Simulation summary

We ran LDA on rocksalt NaH and found that its volume per atom is 12.9 Å^3/atom. Measurements on it find a volume of 14.53 Å³/atom (diffraction).
We ran r2SCAN on CdBe2SeS2 [Cc, no. 9] and found that its volume per atom is 18.4 Å^3/atom.